Simulation summary

Compound  Symmetry  Case  Theory  Theoretical band-gap energy [eV]  experiment
Sn3Zn2Te5  #166  at 6 GPa  PBEsol  0.0  -
PbZn7O8  #156  -  r²SCAN  1.6  -
C4H6Cl10Ge4  #2  -  r²SCAN+D3(BJ)  4.4  -
SnSi8C  #160  uniaxially strained by -2.4% along [11-20]  optB86b-vdW  0.0  -
Au2CdSnS4  #121  -  LDA  0.0  -
Be2SSe  #122  -2% biaxial strain parallel to (100)  r²SCAN  3.1  -
UB2C  #51  -  PBEsol+SOC  0.0  UB2C (β, rhombohedral, R-3m): band gap = 0 eV (a metal, no gap)
Hf2Ni2Au  #127  -  HSE06  0.0  -
CsLi2Cl3  #115  -  MN12-SX  6.3  -
platinous oxide  #216  -  LDA  0.0  PtO (phase not stated): band gap = 1.3 eV (anodic passive film on the metal)
alpha-molybdenum diboride  -  uniaxially strained by +1% along [1-100]  HSE06  0.0  unstrained MoB2 (hexagonal, P6/mmm): band gap = 0 eV (metallic, no gap)
In4SnSe4  #205  -  r²SCAN+D3(BJ)-ATM  1.4  band gap = 1.6 eV (powder, diffuse reflectance UV-visible spectroscopy)
C18H12N4  #2  +3% biaxial strain parallel to (001)  vdW-DF2  1.7  -
MgCd2Hg2Te5  #119  uniaxial [001] strain of +2%, laterally clamped  TASK  1.0  -
C2H2N2S  #62  -  PBE0  3.9  -
α-elemental tin  #227  sheared by +4.5% between the [001] and [110] axes  HSE12s  0.0  unstrained Sn (Fd-3m): band gap = 0 eV (at an unstated temperature)
BaLi4Sb2  R-3m  -  HSE06  1.0  -
Hf2SnGeO8  #71  -  r²SCAN0  4.9  -
ZrTaV6  #38  at the lattice parameters of ZrTaNb6  HSE06  0.0  -
CBr2Se4  #33  -  rMS-RPBEl  1.7  -
Fe2Co  #164  -1.2% biaxial strain parallel to (0001)  PBEsol+DMFT  0.0  -
Ag2SrCaMg2Si2N6  C2  -  HSE06  2.4  -
TcPdO4  #14  +3% biaxial strain parallel to (001)  TASK  0.0  -
lithium orthoarsenate  #218  +3% biaxial strain parallel to (001)  HSE06  5.9  -